Computed values

rhombohedral ZnCd3S3Te [R3m], Cl substituting for Te, substituted fraction x = 1/4 / DFT (r2SCAN) / cell length a 8.330 Å / lattice parameter c 10.36 Å / doped-site bond distance d_avg, averaged over the 4 nearest neighbours 2.737 Å / lattice volume change on a per-atom basis -0.418 %
orthorhombic HgEuGeSe4 [Ama2], Ga substituting for Ge, substituted fraction x = 1/4 / DFT (PBEsol) / cell length a 10.54 Å / b-axis lattice constant 10.41 Å / lattice parameter c 6.629 Å / doped-site bond distance d_avg, averaged over the 4 nearest neighbours 2.414 Å / lattice volume change on a per-atom basis -0.483 %
monoclinic Sn2PbS2Se [P2_1] / DFT (PBEsol) / cell length a 5.972 Å / b-axis lattice constant 5.944 Å / lattice parameter c 9.280 Å
monoclinic Sn3WS5Se3 [Cm] / DFT (r2SCAN) / cell length a 12.84 Å / b-axis lattice constant 7.618 Å / lattice parameter c 7.385 Å
TiNbC2 [P4/mmm] / DFT (r2SCAN) / cell length a 3.123 Å / lattice parameter c 4.408 Å / density 6.366 g/cc / avg. NN distance r_NN 2.204 Å / shortest interatomic distance d_min 2.204 Å
tetragonal CoRhNb2 [P4/mmm] / DFT (r2SCAN) / cell length a 2.810 Å / lattice parameter c 7.468 Å / density 9.792 g/cc / avg. NN distance r_NN 2.694 Å / shortest interatomic distance d_min 2.661 Å
monoclinic WAs2 [C2/m], Hf substituting for W, substituted fraction x = 1/12 / DFT (r2SCAN) / cell length a 9.132 Å / b-axis lattice constant 3.370 Å / lattice parameter c 7.716 Å / doped-site bond distance d_avg, averaged over the 11 nearest neighbours 2.862 Å / lattice volume change on a per-atom basis 1.260 %
orthorhombic MnK2Se2 [Ibam] / DFT (PBEsol) (remark: not the ground state) / cell length a 7.001 Å / b-axis lattice constant 13.11 Å / lattice parameter c 6.426 Å [measured: a = 7.166, b = 13.193, c = 6.44 Å (diffraction, on the paper's own axes)]
MoTi2S6, 2D sheet / DFT (r2SCAN) / cell length a 5.721 Å / avg. NN distance r_NN 2.409 Å / vertical height h between the lowest and highest atoms 3.014 Å / mean bond length at the Ti site for 6-fold coordination 2.447 Å
Hf3NbCN2 [I4mm], Si substituting for C, 1 in 5 / DFT (r2SCAN) / cell length a 4.564 Å / lattice parameter c 9.118 Å / doped-site bond distance d_avg, averaged over the 6 nearest neighbours 2.403 Å / lattice volume change on a per-atom basis 2.598 %
monoclinic Ag2Rb2GeS4 [C2/c], Ca substituting for Ag (site 1 of 2), substituted fraction x = 1/8 / DFT (r2SCAN) / cell length a 7.708 Å / b-axis lattice constant 21.83 Å / lattice parameter c 6.427 Å / doped-site bond distance d_avg, averaged over the 2 nearest neighbours 2.691 Å / lattice volume change on a per-atom basis 0.995 %
tetragonal Rh9WSc2 [P4/mmm], Nb substituting for W, substituted fraction x = 1/4 / DFT (r2SCAN) / cell length a 3.873 Å / lattice parameter c 11.67 Å / doped-site bond distance d_avg, averaged over the 12 nearest neighbours 2.719 Å / lattice volume change on a per-atom basis 0.214 %
orthorhombic Ga3InSe4 [Pmm2], P substituting for Se (site 2 of 4), substituted fraction x = 1/16 / r2SCAN+D3(BJ) / cell length a 3.827 Å / b-axis lattice constant 16.08 Å / lattice parameter c 6.658 Å / doped-site bond distance d_avg, averaged over the 3 nearest neighbours 2.376 Å / lattice volume change on a per-atom basis -1.102 %
tetragonal Zr2Si [I4/mcm], Cu substituting for Si, substituted fraction x = 1/8 / DFT (r2SCAN) / cell length a 6.614 Å / lattice parameter c 5.321 Å / doped-site bond distance d_avg, averaged over the 10 nearest neighbours 2.798 Å / lattice volume change on a per-atom basis -0.037 %
tetragonal Sn3Pd12Nb [P4/mmm] / DFT (r2SCAN) / cell length a 3.984 Å / lattice parameter c 15.96 Å
VMnGa [I4mm] / DFT (r2SCAN) / cell length a 2.967 Å / lattice parameter c 8.519 Å
monoclinic ZnBa2As2 [C2/c] / DFT (PBEsol) / cell length a 9.423 Å / b-axis lattice constant 13.35 Å / lattice parameter c 6.502 Å
orthorhombic SnTiS4 [P222_1], Sb substituting for Sn, substituted fraction x = 1/4 / DFT (r2SCAN) / cell length a 5.565 Å / b-axis lattice constant 10.15 Å / lattice parameter c 5.693 Å / doped-site bond distance d_avg, averaged over the 4 nearest neighbours 2.484 Å / lattice volume change on a per-atom basis -0.608 %
tetragonal Pt3Co4 [I4/mmm] / DFT (r2SCAN) / cell length a 2.673 Å / lattice parameter c 25.23 Å / density 15.12 g/cc / avg. NN distance r_NN 2.527 Å / shortest interatomic distance d_min 2.447 Å
tetragonal Ni4Pt3Co2Mn3 [P4mm], Ag substituting for Ni (next to 4 Mn, 4 Ni and 4 Pt), x_Ag = 6.25% / DFT (r2SCAN) / cell length a 3.770 Å / lattice parameter c 10.88 Å / doped-site bond distance d_avg, averaged over the 12 nearest neighbours 2.688 Å / lattice volume change on a per-atom basis 1.010 %
double perovskite ScCa2SbO6 / DFT (r2SCAN) / cell length a 5.490 Å / b-axis lattice constant 5.643 Å / lattice parameter c 9.582 Å [measured: a = 5.509, b = 5.623 Å (powder, 295 K, X-ray Rietveld refinement in P21/n, on the paper's own axes)]
monoclinic NbAlO4, Fe substituting for Al, x_Fe = 25% / hybrid DFT (HSE06) / cell length a 12.20 Å / b-axis lattice constant 3.780 Å / lattice parameter c 6.510 Å / doped-site bond distance d_avg, averaged over the 6 nearest neighbours 1.999 Å / lattice volume change on a per-atom basis 2.210 %
pyrite-type FeF2 / DFT (PBEsol) / cell length a 5.077 Å
hexagonal Sn2Al3RhSc3 [P-62m] / DFT (r2SCAN) / cell length a 6.974 Å / lattice parameter c 4.154 Å / density 5.277 g/cc / avg. NN distance r_NN 2.691 Å / shortest interatomic distance d_min 2.603 Å
two-layer pseudowollastonite (CaSiO3), Cr substituting for Si (site 2 of 2), substituted fraction x = 1/6 / hybrid DFT (HSE06) / cell length a 11.94 Å / b-axis lattice constant 6.938 Å / lattice parameter c 10.54 Å / doped-site bond distance d_avg, averaged over the 4 nearest neighbours 1.751 Å / lattice volume change on a per-atom basis 1.768 %
trigonal Al2Ga6N7P [P3m1], As substituting for N (site 3 of 7), x_As = 14.3% / DFT (r2SCAN) / cell length a 3.335 Å / lattice parameter c 22.23 Å / doped-site bond distance d_avg, averaged over the 4 nearest neighbours 2.332 Å / lattice volume change on a per-atom basis 10.77 %
monoclinic NiPt2Pd3Ge3 [Pm], Si substituting for Pt (4-fold site), substituted fraction x = 1/8 / DFT (r2SCAN) / cell length a 6.355 Å / b-axis lattice constant 3.620 Å / lattice parameter c 6.734 Å / lattice volume change on a per-atom basis 0.821 %
orthorhombic Al5Sb3Se3 [Pmm2] / DFT (r2SCAN) / cell length a 4.167 Å / b-axis lattice constant 12.47 Å / lattice parameter c 6.020 Å
tetragonal CuRh3Ca2Sb4 [P-4m2] / DFT (r2SCAN) / cell length a 4.523 Å / lattice parameter c 10.47 Å
SnAsTe3 [R3m] / r2SCAN+rVV10 / cell length a 4.125 Å / lattice parameter c 30.50 Å / density 6.391 g/cc / avg. NN distance r_NN 2.910 Å / mean layer spacing 10.16 Å
trigonal PdRh2Mg6 [P-3m1], Sn substituting for Mg (next to 3 Mg, 1 Pd and 3 Rh), substituted fraction x = 1/24 / DFT (r2SCAN) / cell length a 4.534 Å / lattice parameter c 8.489 Å / doped-site bond distance d_avg, averaged over the 7 nearest neighbours 2.761 Å / lattice volume change on a per-atom basis 0.453 %
hexagonal NiVP [P-62m], Fe substituting for Ni, substituted fraction x = 1/9 / DFT (r2SCAN) / cell length a 5.802 Å / lattice parameter c 3.522 Å / doped-site bond distance d_avg, averaged over the 12 nearest neighbours 2.518 Å / lattice volume change on a per-atom basis -0.233 %